We ran SevenNet-l3i5 (machine-learned potential) on NiAs-type CrSb and found that its volume is 20.5 Å³ per atom. As measured, it has a volume of 19.88 Å³/atom (diffraction).
When tetragonal Li2PdPbO4 in I-4m2, no. 119 is calculated with SevenNet-0 (machine-learned potential), the energy of formation is -1.14 eV per atom.
We ran PBE0 on 3C-SiC (under biaxial strain of +1.5% in the (001) plane) and found that its calculated smallest direct gap is 6.384 eV. In experiments on unstrained SiC (3C, F-43m), the smallest direct gap is 6.0 eV (298 K).
When orthorhombic HfZr2GeO8 in C222, no. 21 is calculated with GGA-PBE (remark: doubtful: it includes the strain energy of another functional's geometry), the energy of formation is -2.95 eV per atom.
When BiInO2Se in I4mm is calculated with SevenNet-l3i5 (machine-learned potential) (remark: without LO-TO splitting), the top optical phonon is 484 cm⁻¹.
We ran HSE06@PBE on a 2D sheet of Ga4SeS3 (+0.8% in-plane uniaxial strain perpendicular to the shortest lattice vector) and found that its calculated band gap is 3.04 eV.
We ran PET-OMat-S (machine-learned potential) on trigonal YAl3Ga2N6 in P3m1, no. 156 (under biaxial strain of -3.6% in the (0001) plane) (remark: without LO-TO splitting) and found that its top optical phonon is 763 cm⁻¹.
When tetragonal HfTi3O8 in I-42m, no. 121 is calculated with GW (G0W0@PBEsol), the calculated smallest direct gap is 4.180 eV.
When Pt5InSi in P4/mmm is calculated with DFT-LDA, the energy of formation is -0.55 eV per atom.
We ran revPBE on L21 MnAu2Al (remark: doubtful: it includes the strain energy of another functional's geometry) and found that its energy of formation is -0.26 eV per atom.
We ran rev-vdW-DF2 on monoclinic Ge4S2SeTe in Pm, no. 6 (+2% biaxial strain in (001), no Poisson relaxation) and found that its mean distance to the nearest neighbour is 2.533 Å, its shortest distance from Ge to its first shell of neighbours is 2.432 Å and its longest distance from Ge to its first shell of neighbours is 2.804 Å.
We ran r²SCAN on cubic BaSrZrNbO6 in F-43m, no. 216 and found that its density of states within about 0.2 eV of the Fermi level is 0.210 states/eV per atom.